First-principles data

Ca2Zr3O8 [Pm] was studied in r2SCAN, of the electrons alone, at long wavelengths, where its optical index n equals 2.078 and its birefringence Δn equals 0.032.
Within r2SCAN, of the electrons alone, ZrH2Si2O5 [C2] is found to have an optical index n of 1.596 and a birefringence Δn of 0.062.
alpha-BaCu2Se2 was studied in r2SCAN, of the electrons alone, at long wavelengths, where its optical index n equals 3.000 and its birefringence Δn equals 0.210.
BeCN2 [R3m] was studied in r2SCAN, of the electrons alone, where its optical index n equals 1.871 and its birefringence Δn equals 0.543.
Li2FeO3 [Cc] was studied in PBEsol+U, of the electrons alone, at long wavelengths, where its optical index n equals 3.440 and its birefringence Δn equals 1.274.
MoP3S2 [P-3m1] was studied in r2SCAN, of the electrons alone, at long wavelengths, where its optical index n equals 3.308 and its birefringence Δn equals 1.165.
In the lab, Na0.5Bi0.5TiO3 (alloy, R3c) shows a refractive index of 2.346 (film, at 2066 nm, ellipsometry). NaBiTi2O6 [Cmc21] was studied in r2SCAN, of the electrons alone, at long wavelengths, where its optical index n equals 2.309 and its birefringence Δn equals 0.080.
Experimentally, MnTiO3 (pyrophanite) has a refractive index of 2.48 (at 589 nm, single listed index). Experimentally, MnTiO3 (pyrophanite, R-3) has a size of the birefringence of 0.27 (at 589 nm). MnTiO3 [R3c] was studied in PBE+U, of the electrons alone, at long wavelengths, where its optical index n equals 2.426 and its birefringence Δn equals 0.208.
SCl4 [P-1] was studied in r2SCAN, of the electrons alone, where its optical index n equals 1.923 and its birefringence Δn equals 0.270.
Within HSE06, of the electrons alone, at long wavelengths, AlHTe [Pmn21] is found to have an optical index n of 2.078 and a birefringence Δn of 0.528.
Within PBEsol+U, of the electrons alone, at long wavelengths, KCrCl3 [C2/c] is found to have an optical index n of 2.078 and a birefringence Δn of 0.179.
PdGeF8 [C2] was studied in r2SCAN, of the electrons alone, where its optical index n equals 1.702 and its birefringence Δn equals 0.135.